cubic germanium(II) telluride (Fm-3m) by r2SCAN+rVV10 -> volume 26.3 Å³/atom [measured: volume 27.16 Å³/atom (diffraction)]
RbLiTeS3O12 (P63) by DFT-r2SCAN -> volume 15.0 Å³/atom
LaRuGe (P4/nmm) by DFT-r2SCAN -> volume 22.2 Å³/atom
Li6V9O8(PO4)4 (P-3m1) by r2SCAN+U -> volume 9.6 Å³/atom
RbPaCl6 (R-3) by r2SCAN+rVV10 -> volume 29.5 Å³/atom
K2OSeCl4 (P4mm) by DFT-r2SCAN -> volume 27.5 Å³/atom
Hf2SiO6 (Imm2) by DFT-r2SCAN -> volume 11.1 Å³/atom
KAu(SH)2 (C2) by r2SCAN+rVV10 -> volume 21.8 Å³/atom
LaSiBr (P-3m1) by DFT (LDA) -> volume 26.0 Å³/atom
Sc3AsO6 (P-3) by r2SCAN+D4 -> volume 13.0 Å³/atom
AgTaSiO5 (Cc) by DFT-r2SCAN -> volume 12.6 Å³/atom
Li4ZnAl (P3m1) by DFT-r2SCAN -> volume 15.9 Å³/atom
NaBaAu2Sb2 (P-3m1) by DFT-PBEsol -> volume 26.6 Å³/atom
Tl2ZnF4 (I4/mmm) by DFT-HSE06 -> volume 17.6 Å³/atom
NbO2I (P21/m) by r2SCAN+rVV10 -> volume 19.3 Å³/atom
BaLaAlO4 (I4mm) by DFT-r2SCAN -> volume 13.6 Å³/atom